PET-OMAD-S (machine-learned potential) predicts that BAsO4 [I-4] (on the lattice of BPO4) (remark: without LO-TO splitting) has a highest zone-center phonon of 948 cm-1.

DFT-LDA predicts that delafossite CuInO2 [R-3m] has a volume of 13.2 Å³/atom. In the lab, it shows a volume of 13.60 Å³/atom (diffraction).

DFT (PBEsol) gives Ag2PbS2 [P-3m1] (remark: without LO-TO splitting) a highest zone-center phonon of 249 cm-1.

DFT (PBEsol) gives CuLi2Sb [P63/mmc] a density of states within about 0.2 eV of the Fermi level of 0.084 states/eV per atom, a shear modulus (Hill average) of 31.52 GPa, a Young's modulus (Hill average) of 77.34 GPa, an elastic constant C11 of 130.2 GPa, an elastic constant C12 of 45.15 GPa and an elastic constant C13 of 8.03 GPa.

HSE06@PBE gives 6H-SiC (under biaxial strain of +1.6% in the (11-20) plane) a calculated band gap of 2.79 eV. In experiments on unstrained SiC (6H, P63mc), the band gap is 3.03 eV (300 K).

DFT-LDA predicts that GeSi3 [R3m] (remark: doubtful: it includes the strain energy of another functional's geometry) has a formation energy of 0.01 eV/atom.

DFT (PBEsol) predicts that rhombohedral Sb (under an applied pressure of 0.5 GPa) (remark: without LO-TO splitting) has a highest zone-center phonon of 136 cm-1. In experiments on Sb (rhombohedral beta-phase (grey arsenic type), R-3m) at ambient pressure, the highest zone-centre phonon is 149.2 cm⁻¹ (Raman spectroscopy).

r2SCAN meta-GGA predicts that In2CuAu [P-3m1] has a density of states within about 0.2 eV of the Fermi level of 0.417 states/eV per atom, a mean Fermi velocity of 10.33 10⁵ m/s, a shear modulus (Hill average) of 17.78 GPa, a Young's modulus (Hill average) of 49.84 GPa, an elastic constant C11 of 94.55 GPa and an elastic constant C12 of 80.01 GPa.